First-principles data

DFT-PBEsol run on Ca7Al4Ge6 [Cmmm, No. 65] finished: modulus of elasticity in shear = 36 GPa, E-modulus = 88 GPa
DFT-r2SCAN run on Cs2Cu3Se4 [Ibam] finished: total magnetic moment per atom = 0.00 μB/atom
band alignment in G0W0 (on r2SCAN's bands) run on Si15C13O4(001) [I-4m2, No. 119] finished: quasiparticle ionisation energy (IE) from G_0W_0 = 7.49 eV, EA (G0W0, most stable surface) = 4.48 eV
QSGW with the vertex run on corundum-type In2O3 finished: Eg (QSGW with vertex corrections) = 3.83 eV, minimum vertical gap Eg,dir at the vertex-corrected QSGW level = 3.85 eV; vs experiment: band gap 3.0 eV (corundum type, approximate); In2O3 (cubic, Ia-3): band gap 2.8 eV
DFT-HSE06 run on BaSr2AlO4F [I4/mcm, No. 140] finished: computed Eg^dir = 6.21 eV
DFT-r2SCAN run on Nb5WOs2(11-20) [R-3m, No. 166] finished: electron work function = 4.52 eV
DFT-r2SCAN run on Sr3Ru5O15(O2) [P-1] finished: largest local moment = 1.41 Bohr magnetons, saturation magnetization = 0.00 T, energy change from FM to the most stable non-FM ordering = -200.8 meV per magnetic atom
r2SCAN+rVV10 run on Ra6AgS5 [Cmcm], (151) surface finished: electron work function = 1.79 eV
DFT-r2SCAN run on Ir3CuGa6 [P3m1, No. 156] finished: computed E_gap = 0.00 eV
r2SCAN+U+rVV10 run on Bi3FeO7 [P21, No. 4] finished: computed E_gap = 0.76 eV
DFT-HSE06 run on Sr7H12F2 [P-6, No. 174] finished: computed Eg^dir = 4.68 eV, computed band-gap energy (incl. SOC) = 4.59 eV
DFT-r2SCAN run on Pt3Sn(20-21) [P63/mmc, No. 194] finished: surface energy γ = 1.45 J m⁻²
DFT-r2SCAN run on CuMnS2(111) [Cm, No. 8] finished: surface energy γ = 0.43 J m⁻²
r2SCANh run on NdAl3C3 [P63/mmc, No. 194] (remark: 4f moments left out) finished: total magnetic moment per atom = 0.00 μB/atom
DFT-r2SCAN run on Ba2OsO6 [Fm-3m, No. 225] finished: bulk modulus = 64 GPa
DFT-r2SCAN run on CsTi3O6 [Cmcm, No. 63] finished: cell volume per atom = 16.5 A^3/atom
r2SCAN+rVV10 run on SrTeSe2 [P-421m, No. 113] finished: cell volume per atom = 27.2 A^3/atom
DFT-r2SCAN run on CsHf8Ti16C16S12 [P-6m2, No. 187] finished: heat of formation = -1.27 eV per atom
r2SCAN+rVV10 run on GdAs31Te16Se32 [Cm, No. 8] (remark: the magnetic order is undecided) finished: largest local moment = 7.01 Bohr magnetons, saturation magnetization = 0.04 T, energy change from FM to the most stable non-FM ordering = 0.0 meV per magnetic atom
DFT-HSE06 run on hexagonal CdTe finished: computed Eg^dir = 1.61 eV; vs experiment: CdTe (P63mc): band gap 1.47 eV (film, UV-Vis absorption)
derived from HSE06, and from the study of self-trapping (r2SCAN+rVV10, with the carrier's self-interaction removed), with any spin-orbit correction run on KNaSbAsF10 [P1, No. 1] finished: computed bandgap with any SOC correction, minus the depth of the hole polaron level = 0.83 eV
the study of doping limits (r2SCAN, against HSE06's band edges) run on ilmenite CdSnO3 [R-3] finished: p-type doping limit above the VBM = 1.81 eV, n-type pinning energy below the CBM = -1.47 eV
DFT-r2SCAN run on Sr3Si4Se [Pnma, No. 62] finished: heat of formation = -0.86 eV per atom
DFT-HSE06 run on Ca6HfO8 [Cmmm, No. 65] finished: computed Eg^dir = 5.27 eV, mass per unit volume = 4.23 g/cm³, E_hull (compound itself excluded from the hull) = 51 meV/atom
DFT-r2SCAN run on SrPd2Bi2 [P4/nmm], (104) surface finished: surface energy γ = 0.67 J m⁻²
DFT-HSE06 run on inverse spinel CuGa2O4 [Imma, No. 74] finished: cell volume per atom = 10.2 A^3/atom
r2SCAN+rVV10 run on RbSi2O3(AsO4) [P42/m, No. 84] finished: mass per unit volume = 2.97 g/cm³, E_hull (compound itself excluded from the hull) = 82 meV/atom, E_coh = 5.40 eV per atom
DFT-r2SCAN run on ordered ScHf0.5Ti0.5Ir2 [P4/mmm, No. 123] finished: heat of formation = -1.04 eV per atom
DFT-r2SCAN run on Ag2HgSiO4 [Cc, No. 9], no spin finished: computed Eg^dir = 0.67 eV
G0W0 from r2SCAN (with r2SCAN's spin-orbit coupling added) run on LuAlS3 [P-3m1] finished: computed lowest direct energy gap at the G0W0 level including spin–orbit interaction = 2.84 eV, computed G₀W₀+SOC gap difference Eg(direct) − Eg(fundamental) = 0.00 eV
DFT-r2SCAN run on Ba3SrIn4O10 [P42/mmc], (001) surface finished: surface energy γ = 0.89 J m⁻²
r2SCAN+rVV10 run on Na3SbO(101) [Cmc21, No. 36] (remark: may be polar) finished: surface energy γ = 0.45 J m⁻²